{"formula": "V2SiO4", "sg": "Pnma, No. 62", "case": "double counting: following, bands: pbesol, kelvin: 600", "xc": "PBEsol+DMFT at 600 K, paramagnetic", "gap of the paramagnet by DMFT [eV]": 2.9, "paramagnet's largest lasting local moment along one axis by DMFT [μB]": 2.95, "largest instantaneous local moment along one axis by DMFT [μB]": 3.02}
{"formula": "Mn2Zr3O8", "sg": "P4332, No. 212", "case": "double counting: following, bands: pbesol, kelvin: 600", "xc": "PBEsol+DMFT at 600 K, paramagnetic", "gap of the paramagnet by DMFT [eV]": 4.2, "paramagnet's largest lasting local moment along one axis by DMFT [μB]": 4.82, "largest instantaneous local moment along one axis by DMFT [μB]": 4.84}
{"formula": "MgMnO3", "sg": "R-3, No. 148", "case": "double counting: following, bands: pbesol, kelvin: 600", "xc": "PBEsol+DMFT at 600 K, paramagnetic", "gap of the paramagnet by DMFT [eV]": 2.5, "paramagnet's largest lasting local moment along one axis by DMFT [μB]": 2.97, "largest instantaneous local moment along one axis by DMFT [μB]": 3.17}
{"formula": "lithium manganese oxide", "sg": "Imma, No. 74", "case": "double counting: following, bands: pbesol, kelvin: 600", "xc": "PBEsol+DMFT at 600 K, paramagnetic", "gap of the paramagnet by DMFT [eV]": 1.3, "paramagnet's largest lasting local moment along one axis by DMFT [μB]": 3.89, "largest instantaneous local moment along one axis by DMFT [μB]": 3.98, "experiment": "LiMn2O4 (Fd-3m): band gap = 1.2 eV"}
{"formula": "YNi3Al4O12", "sg": "Im-3", "case": "double counting: following, bands: r2scan, kelvin: 600", "xc": "r2SCAN+DMFT at 600 K, paramagnetic", "gap of the paramagnet by DMFT [eV]": 1.2, "paramagnet's largest lasting local moment along one axis by DMFT [μB]": 1.03, "largest instantaneous local moment along one axis by DMFT [μB]": 1.33}
{"formula": "CrNbVO6", "sg": "P42nm, No. 102", "case": "double counting: following, kelvin: 600", "xc": "PBEsol+DMFT at 600 K, paramagnetic", "gap of the paramagnet by DMFT [eV]": 0.9, "paramagnet's largest lasting local moment along one axis by DMFT [μB]": 2.90, "largest instantaneous local moment along one axis by DMFT [μB]": 3.07}
{"formula": "LuNiO2", "sg": "C2/m", "case": "double counting: following, bands: pbesol, kelvin: 600", "xc": "PBEsol+DMFT at 600 K, paramagnetic", "gap of the paramagnet by DMFT [eV]": 2.1, "paramagnet's largest lasting local moment along one axis by DMFT [μB]": 1.02, "largest instantaneous local moment along one axis by DMFT [μB]": 1.16}
{"formula": "iron(II) oxide", "sg": "C2/c, No. 15", "case": "double counting: following, bands: pbesol, kelvin: 600", "xc": "PBEsol+DMFT at 600 K, paramagnetic", "gap of the paramagnet by DMFT [eV]": 2.2, "paramagnet's largest lasting local moment along one axis by DMFT [μB]": 3.85, "largest instantaneous local moment along one axis by DMFT [μB]": 3.87}
{"formula": "Li3Fe2O5", "sg": "Cm, No. 8", "case": "double counting: following, bands: pbesol, kelvin: 600", "xc": "PBEsol+DMFT at 600 K, paramagnetic", "gap of the paramagnet by DMFT [eV]": 0.0, "paramagnet's largest lasting local moment along one axis by DMFT [μB]": 4.59, "largest instantaneous local moment along one axis by DMFT [μB]": 4.63}
{"formula": "NiAlO2", "sg": "C222, No. 21", "case": "double counting: following, bands: r2scan, kelvin: 600", "xc": "r2SCAN+DMFT at 600 K, paramagnetic", "gap of the paramagnet by DMFT [eV]": 0.0, "paramagnet's largest lasting local moment along one axis by DMFT [μB]": 0.69, "largest instantaneous local moment along one axis by DMFT [μB]": 1.10}
{"formula": "AgZn3O4", "sg": "P42/mnm, No. 136", "case": "double counting: following, bands: r2scan, kelvin: 600", "xc": "r2SCAN+DMFT at 600 K, paramagnetic", "gap of the paramagnet by DMFT [eV]": 0.0, "mass enhancement by DMFT": 1.16, "electronic heat capacity coefficient γ by DMFT, per formula unit [mJ/(mol K²)]": 5.8, "paramagnet's largest lasting local moment along one axis by DMFT [μB]": 0.12, "largest instantaneous local moment along one axis by DMFT [μB]": 0.54}
{"formula": "MgFe3O4", "sg": "Pmn21, No. 31", "case": "double counting: following, bands: pbesol, kelvin: 600", "xc": "PBEsol+DMFT at 600 K, paramagnetic", "gap of the paramagnet by DMFT [eV]": 1.9, "paramagnet's largest lasting local moment along one axis by DMFT [μB]": 3.84, "largest instantaneous local moment along one axis by DMFT [μB]": 3.86}
{"formula": "vanadium monoselenide", "sg": "R-3m, No. 166", "case": "double counting: following, bands: r2scan, kelvin: 600", "xc": "r2SCAN+DMFT at 600 K, paramagnetic", "gap of the paramagnet by DMFT [eV]": 1.6, "paramagnet's largest lasting local moment along one axis by DMFT [μB]": 2.96, "largest instantaneous local moment along one axis by DMFT [μB]": 3.06}
{"formula": "Gd5Ru2O12", "sg": "C2/m, No. 12", "case": "double counting: following, bands: pbesol, kelvin: 600", "xc": "PBEsol+DMFT at 600 K, paramagnetic", "gap of the paramagnet by DMFT [eV]": 0.0, "paramagnet's largest lasting local moment along one axis by DMFT [μB]": 1.89, "largest instantaneous local moment along one axis by DMFT [μB]": 2.29}
{"formula": "ZnCrO3", "sg": "P-1", "case": "double counting: following, kelvin: 600", "xc": "PBEsol+DMFT at 600 K, paramagnetic", "gap of the paramagnet by DMFT [eV]": 0.0, "mass enhancement by DMFT": 4.30, "electronic heat capacity coefficient γ by DMFT, per formula unit [mJ/(mol K²)]": 52.1, "paramagnet's largest lasting local moment along one axis by DMFT [μB]": 2.00, "largest instantaneous local moment along one axis by DMFT [μB]": 2.34}